DFT results

Task: estimate the DFT-r2SCAN result for Ru2MoNb3 (P4/mmm) (uniaxial strain ε = -1.5% along [001]).
Answer: cell volume per atom 16.0 A^3/atom

Q: What does EAM (force field) give for Pt7Co2 (P-31m)?
A: The cell volume per atom is 14.1 A^3/atom.

Q: What does DFT-r2SCAN give for Na2FeC5N6H4O3 (Pnnm) (-1% biaxial strain in the (001) plane)?
A: The cell volume per atom is 13.2 A^3/atom.
Experimentally, unstrained Na2FeC5N6H4O3 (Pnnm) has a volume of 13.72 Å³/atom (293 K, diffraction).

Q: What does PET-OMat-S+D3(BJ) (machine-learned potential) give for C10H4N2S2 (P2_1/c) ((010) in-plane biaxial strain of +2%)?
A: The cell volume per atom is 12.4 A^3/atom.
Experimentally, unstrained C10H4N2S2 (P21/c) has a volume of 12.86 Å³/atom (293 K, diffraction).

Q: What does DFT-PBEsol give for KSc2Br6 (P-31m)?
A: The cell volume per atom is 32.8 A^3/atom.

Q: What does rVV10 give for α-oxygen (O) (uniaxial strain ε = -1% along [010]) (remark: doubtful: two programs disagree under rVV10)?
A: The cell volume per atom is 17.2 A^3/atom.

Task: estimate the PET-OMAD-S (machine-learned potential) result for In2Sc2YN5 (R3m).
Answer: cell volume per atom 12.3 A^3/atom

Task: estimate the MACE-MPA-0 (machine-learned potential) result for As4N6O (Pnnm).
Answer: cell volume per atom 17.9 A^3/atom

Task: estimate the DFT-PBEsol result for AlMn3Nb2 (Cmmm).
Answer: cell volume per atom 13.3 A^3/atom

Q: What does DFT (LDA) give for rock-salt InSb (Fm-3m)?
A: The cell volume per atom is 26.8 A^3/atom.
As measured, InSb (F-43m) has a volume of 33.98 Å³/atom (diffraction).

Task: estimate the PET-OMat-S (machine-learned potential) result for Mo8Ni (I4/mmm).
Answer: cell volume per atom 15.3 A^3/atom

Task: estimate the SevenNet-l3i5 (machine-learned potential) result for Sc3As2Se (P-3m1).
Answer: cell volume per atom 20.9 A^3/atom

Task: estimate the DFT-PBEsol result for AgNi2S4 (P2/m) (P = 9 GPa) (remark: doubtful: it relaxed to a cell whose proportions differ from the given one's by over 8%).
Answer: cell volume per atom 15.0 A^3/atom

Task: estimate the PET-MAD-S 1.6 (machine-learned potential) result for VTa7C4 (Pm).
Answer: cell volume per atom 13.4 A^3/atom

Q: What does DFT-HSE06 give for Ni2RuCdC (P4/mmm)?
A: The cell volume per atom is 11.9 A^3/atom.

Q: What does DFT-r2SCAN give for Ni4PdPt3 (Pmm2) (remark: doubtful)?
A: The cell volume per atom is 13.1 A^3/atom.